Volume, by material and method

C16H8F2N2O2 (P21/c): calculated: r2SCAN+rVV10 9.59 Å³/atom; rVV10 9.758 Å³/atom; r2SCAN+D3(BJ) 9.761 Å³/atom | expt.: 10.04 Å³/atom (100 K, diffraction)
PrVO3 (Pm-3m): calculated: PBEsol 11.01 Å³/atom; SevenNet-l3i5 (machine-learned potential) 12.24 Å³/atom | expt.: 11.77 Å³/atom (diffraction)
DyCoSn (Pnma): calculated: r2SCAN+rVV10 20.52 Å³/atom; PBE 20.36 Å³/atom; r2SCAN 20.86 Å³/atom; PBEsol 19.35 Å³/atom | expt.: 20.26 Å³/atom (diffraction)
C2H4N4O2S2 (P21/c): calculated: r2SCAN+rVV10 11.18 Å³/atom | expt.: 11.74 Å³/atom (293 K, diffraction)
Ba4PtO6 (R-3c): calculated: r2SCAN 17.5 Å³/atom; SevenNet-l3i5 (machine-learned potential) 18.25 Å³/atom; r2SCAN+rVV10 17.21 Å³/atom; HSE06 17.4 Å³/atom; PBE 18.03 Å³/atom; r2SCAN0 17.23 Å³/atom; PBEsol 17.34 Å³/atom | expt.: 17.26 Å³/atom (diffraction)
Cs3SbO3 (P213): calculated: HSEsol 26.79 Å³/atom; r2SCAN 27.87 Å³/atom; r2SCAN+rVV10 26.72 Å³/atom | expt.: 27.24 Å³/atom (293 K, diffraction)
cubic Laves phase NaAu2: calculated: MACE-MPA-0 (machine-learned potential) 21.14 Å³/atom; LDA 19.37 Å³/atom; SevenNet-l3i5 (machine-learned potential) 21.03 Å³/atom; PBE 20.85 Å³/atom; revPBE+D3(BJ) 19.59 Å³/atom; vdW-DF-cx 20.37 Å³/atom; PBEsol 19.78 Å³/atom; r2SCAN 20.13 Å³/atom | expt.: 20.16 Å³/atom (diffraction)
spinel MgV2O4 (Fd-3m): calculated: SCAN 10.56 Å³/atom; PBE 10.67 Å³/atom; r2SCAN+rVV10 10.41 Å³/atom; r2SCAN 10.57 Å³/atom | expt.: 10.66 Å³/atom (diffraction)
devitrite (Na2Ca3Si6O16): calculated: r2SCAN 13.27 Å³/atom | expt.: 12.95 Å³/atom (diffraction)
C4H10ClNO (P-1): calculated: r2SCAN+rVV10 8.74 Å³/atom | expt.: 9.23 Å³/atom (diffraction)
3R-AgNiO2 (R-3m): calculated: PBEsol 11.09 Å³/atom; PET-OMat-S (machine-learned potential) 11.98 Å³/atom; r2SCAN+U 11.47 Å³/atom; PBE 11.68 Å³/atom; r2SCAN 11.31 Å³/atom; CHGNet 0.3.0 (machine-learned potential) 12.05 Å³/atom | expt.: 11.45 Å³/atom (diffraction)
wurtzite CuI: calculated: PET-OMat-S (machine-learned potential) 27.83 Å³/atom; r2SCAN 27.32 Å³/atom; PBE+D2 26.26 Å³/atom; PW91 28.25 Å³/atom; HSE06 28.26 Å³/atom; LDA 25.56 Å³/atom; PBEsol 26.24 Å³/atom; r2SCAN+D3 26.72 Å³/atom | expt.: 28.51 Å³/atom (diffraction)